Calculated properties

According to BLYP, MgCuO2 in P4/mmm (remark: without LO-TO splitting) has a top zone-centre optical mode of 667 cm⁻¹. According to DFT (PBEsol), Al3Pd2Co in P4/mmm has a density of states within about 0.4 eV of the Fermi energy of 0.411 states/eV per atom, a spin polarization near EF of 7.03 % and a maximum site-projected spin moment of 0.422 Bohr magnetons. According to PET-OMat-S (machine-learned potential), CuRu2Mo in P4/mmm has an enthalpy of formation of 0.15 eV per atom. At the r2SCAN+SOC level, In3BiTe4 in I4/mmm (remark: doubtful) shows a density of states within about 0.2 eV of the Fermi energy of 0.530 states/eV per atom. According to DFT (PBEsol), cubic perovskite BaMoO3 in Pm-3m (+1% uniaxial strain along [001]) has a density of states within about 0.2 eV of the Fermi energy of 0.369 states/eV per atom, a strain energy of 0.578 meV per atom and a uniaxial stress (tension positive) of 1.816 GPa. At the MACE-MPA-0 (machine-learned potential) level, TlK2NaBr4 in Cmmm shows a polycrystalline transverse sound velocity of 1.440 km s⁻¹ and a ΘD (elastic) of 145.8 K. At the PBEsol on HSE06 bands + spin-orbit coupling level, ordered Sc0.75In0.25N in P4/mmm shows a spherically averaged electron mobility μn (300 K) of 373.7 cm² V⁻¹ s⁻¹, a mobility of electrons within the basal plane at room temperature of 560.5 cm² V⁻¹ s⁻¹ and an average electron mobility perpendicular to the stress at room temperature of 560.5 cm² V⁻¹ s⁻¹. At the HSE12s level, VW3CN in Imm2 (biaxially strained by +3% in the (010) plane) shows a density of states within about 0.2 eV of the Fermi energy of 0.257 states/eV per atom, a strain energy of 48.48 meV per atom and a mean biaxial stress (tension positive) of 20.96 GPa. At the HISS level, AlKSiO4 in I-4 shows a calculated band gap Eg of 7.39 eV. At the AM05 level, LaY5N6 in C2/m shows a calculated direct band gap of 0.304 eV. At the DFT (PBEsol) level, VTiC2 in R3m shows a C13 of 169.1 GPa, a C33 of 601.7 GPa, a C44 of 131.7 GPa, an isotropic Poisson ratio (VRH) of 0.264, an isotropic aggregate VP of 9.621 km s⁻¹ and a polycrystalline transverse sound velocity of 5.451 km s⁻¹. At the PET-OMAD-S (machine-learned potential) level, Zr3Co in Cmcm (+2.25% shear strain between [010] and [001]) (remark: without LO-TO splitting) shows a top zone-centre optical mode of 212 cm⁻¹. At the DFT (r2SCAN) level, SnPd6Ta in P4/mmm shows a theoretical density of 12.45 g/cm³, a mean nearest-neighbour (NN) spacing of 2.756 angstrom, an a of 3.964 angstrom, a unit-cell parameter c of 7.962 angstrom and an average distance from the Pd site to its 12 nearest neighbors of 2.807 angstrom. According to TASK, Mg2BaAs2 in I4/mmm (at the lattice parameters of BaMg2P2) has a calculated band gap Eg of 1.39 eV. At the DFT (PBEsol) level, Cd3ZnRu2Ti6 in I4mm shows a theoretical density of 7.607 g/cm³, a mean nearest-neighbour (NN) spacing of 2.720 angstrom, an a of 4.345 angstrom, a unit-cell parameter c of 20.62 angstrom, a mean Zn–neighbor distance (8 nearest neighbors) of 2.798 angstrom and a mean Cd–neighbor distance (8 nearest neighbors) of 2.865 angstrom. According to r2SCAN+rVV10, Sr2CdTeO6 in Fm-3m (remark: doubtful: it includes the strain energy of another functional's geometry) has an enthalpy of formation of -2.23 eV per atom. According to HSE06+D3(BJ), TiSnS4 in P-3m1 (+0.75% biaxial strain in the (0001) plane) has a calculated band gap Eg of 1.24 eV. At the r2SCAN+D3(BJ) level, TiP2O6F2 in P-3m1 (biaxially strained by +1.5% in the (0001) plane) shows a lowest q = 0 optical phonon frequency ν_opt (minus sign if imaginary) of 31.75 cm⁻¹. At the DFT (r2SCAN) level, ZnMgGeO4 in Cmc2_1 shows a V/N of 9.5 A^3/atom. According to DFT (r2SCAN), anti-B-sesquioxide-type Mg3N2 has an enthalpy of formation of -0.83 eV per atom. When Mg3N2 (Ia-3) is measured, the formation enthalpy is -461.1 kJ/mol (298 K). At the hybrid DFT (HSE06) level, Mn3Nb2Si in R-3m (remark: doubtful: the cells may be in different spin or electronic states, so their differences needn't come from the stated change) shows a lowest q = 0 optical phonon frequency ν_opt (minus sign if imaginary) of 61.95 cm⁻¹. At the B1WC level, SnMg2Te2Se2 in P2 (under an applied pressure of 6 GPa) shows a V/N of 26.2 A^3/atom. At the hybrid DFT (HSE06) level, rhombohedral FeLaO3 ([0001] axis strained uniaxially by -2%) shows a maximum site-projected spin moment of 4.183 Bohr magnetons. Experimentally, unstrained FeLaO3 (orthorhombic perovskite, Pnma) has an ordered moment of 4.6 μB (for Fe). At the DFT (r2SCAN) level, Ag2Rb2SeTe in P-6m2 (biaxially strained by -1% in the (10-10) plane) shows a V/N of 31.7 A^3/atom.